DFT results

Experimentally, GeSe (Pnma) has a volume of 22.91 Å³/atom (diffraction). optB88-vdW predicts that rhombohedral GeSe in R3m has a volume of 24.8 Å³ per atom. PBEsol gives SnMnRu2 in Fm-3m, No. 225 (remark: not the ground state) a bulk modulus of 223 GPa. PBE predicts that Zn5Se2Te3 in R3m, No. 160 has a volume of 27.1 Å³ per atom. PBE gives TaNb7C8 in Fmm2 (remark: doubtful: it includes the strain energy of another functional's geometry) a formation energy of -0.22 eV per atom. PBE+D3(BJ) gives NbSTe in P63mc a density of states within about 0.2 eV of the Fermi level of 1.106 states/eV per atom. HSE06 gives a two-dimensional crystal of BiPTa2O4S4 a theoretical smallest direct gap of 3.422 eV. PBEsol predicts that Ca3SbN in Pm-3m (-2% uniaxial strain along [110]) has an energy relative to the unstrained cell of 3.567 meV/atom and a uniaxial stress, positive in tension of -2.613 GPa. In experiments on Pd3Fe (Pm-3m), the net moment is 1.1 μB/atom (reduced to 0 K, by magnetic induction measurements). r²SCAN+rVV10 predicts that L12 Pd3Fe has a net magnetic moment of 1.12 μB per atom. PBE predicts that a two-dimensional crystal of Zr4Se4TeS3 (remark: doubtful) has an ionization potential of 5.52 eV. PBE predicts that CuAgGeS3 in Cm, No. 8 (same cell size and shape as AgCuGeSe3) has a mean distance to the nearest neighbour of 2.390 Å and a mean distance from the S site to its 4 nearest neighbours of 2.537 Å. SevenNet-l3i5 (machine-learned potential) predicts that rock-salt CdTe in Fm-3m, No. 225 (+1% biaxial strain parallel to (001), zero out-of-plane strain) has an energy relative to the unstrained cell of 1.926 meV/atom and a mean in-plane stress, positive in tension of 1.037 GPa. PBE gives VSi4C5 in P3m1, No. 156 a theoretical band gap of 0.00 eV.